1. As1 Ca1 Sb1 Sr1 Zn1 (Cmc2_1): r2SCAN+rVV10 mean atomic volume 27.6 A^3/atom
2. Cu1 Ga2 La1 Rh1 (I-4m2): DFT-r2SCAN mean atomic volume 18.8 A^3/atom
3. Ag2 Mg8 Ru1 (C2/m): DFT-r2SCAN mean atomic volume 19.3 A^3/atom
4. TlLa5Te4 (I4/m): r2SCAN+rVV10 mean atomic volume 34.1 A^3/atom
5. C15H12N2O4 (P-1): r2SCAN+rVV10 mean atomic volume 9.5 A^3/atom
6. LiTlPbF6 (P312): DFT-r2SCAN mean atomic volume 15.3 A^3/atom
7. Al4 Cr1 Mn1 (P4/mmm): DFT-r2SCAN mean atomic volume 14.1 A^3/atom
8. Ag1 Cl6 Mn1 Tl1 (P312): r2SCAN+U+rVV10 mean atomic volume 23.8 A^3/atom
9. Ir1 Si3 Y1 (I4mm): DFT-r2SCAN mean atomic volume 17.0 A^3/atom
10. Ag1 Ba1 In2 (R-3m): DFT-r2SCAN mean atomic volume 31.1 A^3/atom
11. Ta3Ga (Cmcm): DFT-r2SCAN mean atomic volume 17.1 A^3/atom
12. Cu5 Ni2 Zn2 (Cm): DFT-r2SCAN mean atomic volume 11.5 A^3/atom
13. ordered Ta0.5Nb0.5Al3 (P4/mmm): DFT-r2SCAN mean atomic volume 15.7 A^3/atom
14. Nb2CoAu (P4/mmm): DFT-r2SCAN mean atomic volume 15.8 A^3/atom
15. C28H16N4O2S2 (P-1): r2SCAN+rVV10 mean atomic volume 10.5 A^3/atom; vs measured: volume 11.31 Å³/atom (298 K, diffraction)
16. Hf2 In5 Ni2 Zr2 (P2/m): DFT-r2SCAN mean atomic volume 20.1 A^3/atom